Computed values

- Cd3Se2Te [P3m1], -1.5% biaxial strain in the (0001) plane: DFT (PBEsol) volume per atom 29.6 Å³/atom
- Ga₇Zn [Fm3̄m]: PET-OMat-S (machine-learned potential) formation energy per atom 0.04 eV atom⁻¹
- YLaLi₂Se₄ [P2/m]: hybrid DFT (HSE06) calculated bandgap energy 2.41 eV
- AlB4N5 [R3m], +1% biaxial strain in the (0001) plane: DFT (PBEsol) softest optical mode frequency at q = 0 (negative if unstable) 174.6 cm⁻¹, directionally averaged lattice thermal conductivity κ_L at 300 K 175.0 W/m-K, κ_ph(300 K) perpendicular to the c axis 227.8 W/m-K, Tr(κ_L)/3 at 300 K with zero isotopic mass variance 209.4 W/m-K
- CeSeH [P63/mmc]: DFT-LDA volume per atom 17.1 Å³/atom
- RuV₃ [Immm]: MS0 electronic DOS in a window of about ±0.2 eV centered on the Fermi energy 0.604 states/eV per atom, ⟨v_F⟩ 4.547 10⁵ m/s
- wurtzite indium(III) arsenide [P6₃mc], -4.5% (0001) biaxial strain: DFT (r2SCAN) volume per atom 26.7 Å³/atom [lab value: unstrained InAs (F-43m): volume = 27.79 Å³/atom (diffraction)]
- GaAlIn₂S₄ [P1]: hybrid DFT (HSE06) calculated minimum direct band gap 2.049 eV, direction-averaged hole mass m_h (harmonic mean) 0.399 m_e